[hybrid DFT (HSE06)] zirconium orthogermanate (ZrGeO4) [Cmmm, #65], +0.8% biaxial strain in the (010) plane: volume = 11.2 Å3/atom [experimental value: unstrained ZrGeO4 (I41/a): volume = 10.41 Å³/atom (diffraction)]